Experimentally, Sb (R-3m) at ambient pressure has a volume of 29.96 Å³/atom (4 K, diffraction). Within PBE, rhombohedral Sb (R-3m) (at 0.5 GPa) is found to have a cell volume per atom of 31 Å3/atom. AuCdSn2 (P-6m2, No. 187) (ε_[11-20] = +2.4%, uniaxial) was studied in SevenNet-l3i5 (machine-learned potential), where its cell volume per atom equals 26 Å3/atom. When unstrained CuInO2 (R-3m) is measured, the volume is 13.60 Å³/atom (diffraction). CuInO2 (R3m, No. 160) (ε_[11-20] = +0.75%, uniaxial) was studied in PBE, where its cell volume per atom equals 14 Å3/atom. Within MACE-MPA-0 (machine-learned potential), PdNi3Ge2Si2 (Pm) (-1.5% biaxial strain in the (010) plane) is found to have a cell volume per atom of 13 Å3/atom. As measured, unstrained CuInSe2 (I-42d) has a volume of 24.26 Å³/atom (diffraction). CuAu-type CuInSe2 (ε_biax = +2% in the (001) plane) was studied in PBEsol+D3, where its cell volume per atom equals 24 Å3/atom. In4AsN3 (P-43m, No. 215) (ε_[001] = -0.75%, uniaxial) was studied in GFN1-xTB (tight binding), where its cell volume per atom equals 19 Å3/atom. Within PET-OMAD-S (machine-learned potential), In2Ga2N3As (Pm, No. 6) (ε_[100] = +0.75%, uniaxial) is found to have a cell volume per atom of 16 Å3/atom. ScBiFe2O6 (C2/m, No. 12) was studied in PBEsol, where its cell volume per atom equals 10 Å3/atom. Experimentally, LaNi2 (Fd-3m) has a volume of 16.56 Å³/atom (diffraction). Within PBEsol, LaNi2 (P6/mmm, No. 191) is found to have a cell volume per atom of 18 Å3/atom. Within PBEsol, In5AlN6 (P3m1) is found to have a cell volume per atom of 15 Å3/atom. When SbNbO4 (Pna21) is measured, the volume is 13.47 Å³/atom (diffraction). Within PBE, SbNbO4 (P-4m2, No. 115) is found to have a cell volume per atom of 12 Å3/atom. B2 LiAu was studied in AM05, where its cell volume per atom equals 14 Å3/atom. Within r²SCAN, SnSi5C6 (C2) (at 5 GPa) is found to have a cell volume per atom of 11 Å3/atom. Experiment gives AgP2 (P21/c) a volume of 18.76 Å³/atom (diffraction). AgP2 (P21/c) was studied in PW91, where its cell volume per atom equals 19 Å3/atom. Within PET-OMat-S+D3(BJ) (machine-learned potential), Janus SnSSe (P3m1, No. 156) is found to have a cell volume per atom of 24 Å3/atom. In the lab, unstrained CdSe (P63mc) shows a volume of 28.05 Å³/atom (diffraction). wurtzite CdSe (P63mc, No. 186) (ε_[0001] = -3%, uniaxial) was studied in MACE-MPA-0 (machine-learned potential), where its cell volume per atom equals 30 Å3/atom. ZrWC2 (P-6m2, No. 187) (ε_[1-100] = +2.4%, uniaxial) was studied in PBEsol, where its cell volume per atom equals 12 Å3/atom. ordered SrZr0.5Ti0.5O3 (Amm2, No. 38) was studied in PET-OMat-S (machine-learned potential), where its cell volume per atom equals 14 Å3/atom. Ca3PAs (Pmm2) was studied in r2SCAN+D3(BJ), where its cell volume per atom equals 32 Å3/atom. As measured, Ni2CuSn (Fm-3m) has a volume of 13.05 Å³/atom (diffraction). Within MACE-MPA-0 (machine-learned potential), L21 Ni2CuSn is found to have a cell volume per atom of 13 Å3/atom. Within PBEsol, Li2HfO3 (C2/m, No. 12) is found to have a cell volume per atom of 11 Å3/atom. Within LDA, SnGeBi2Se5 (R3m) is found to have a cell volume per atom of 27 Å3/atom. Within rigid-ion Morse (force field), SnTi2O6 (C2, No. 5) (ε_biax = +1.5% in the (001) plane) (remark: doubtful: this method may have relaxed the cell to another structure than the given one) is found to have a cell volume per atom of 21 Å3/atom. Ni3Cu3Sn2 (R-3m, No. 166) (external pressure of 10 GPa) was studied in PET-OMat-S (machine-learned potential), where its cell volume per atom equals 13 Å3/atom. Within PET-OMat-S+D3(BJ) (machine-learned potential), Ga2AlN3 (P3m1) (+0.5% biaxial strain in the (0001) plane) is found to have a cell volume per atom of 11 Å3/atom. Within MACE-MPA-0 (machine-learned potential), CrMoN2 (P63/mmc, No. 194) (P-3m1 atomic arrangement with 25% mixed pairs) is found to have a cell volume per atom of 9 Å3/atom. VHf2NbO8 (I-4, No. 82) was studied in PET-OMat-S (machine-learned potential), where its cell volume per atom equals 11 Å3/atom. CsCl-type CoSi (Pm-3m, No. 221) was studied in LDA, where its cell volume per atom equals 10 Å3/atom. Within RPBE, CoAg (P-6m2, No. 187) is found to have a cell volume per atom of 15 Å3/atom. Within LDA, Ba8NBi4F (C2/m, No. 12) (ε_[001] = -0.5%, uniaxial) is found to have a cell volume per atom of 36 Å3/atom. Within PET-MAD-S 1.6 (machine-learned potential), ordered Ge1.5Si1.5N4 (Pm, No. 6) (ε_biax = +1.5% in the (100) plane) is found to have a cell volume per atom of 12 Å3/atom. Within SevenNet-l3i5 (machine-learned potential), BiTiO3 (Pm-3m, No. 221) (external pressure of 2 GPa) is found to have a cell volume per atom of 12 Å3/atom.